Computed values

Crystal & Symmetry & Case & observed & Functional & Result \\
\hline
NiZrF6 & R-3 & - & - & DFT-PBEsol & shear modulus (Hill average) 18.11 GPa; Young's modulus (Hill average) 30.66 GPa; elastic constant C11 34.14 GPa; elastic constant C12 -24.17 GPa; elastic constant C13 4.92 GPa; elastic constant C33 56.28 GPa \\
beta-cristobalite silicon(IV) oxide & I-42d, #122 & [110]–[001] shear strain: +3.6% & unstrained SiO2 (P42/mnm): optical gap 8.75 eV (single crystal, 290 K, optical absorption threshold) & r2SCANh & calculated smallest direct gap 7.386 eV \\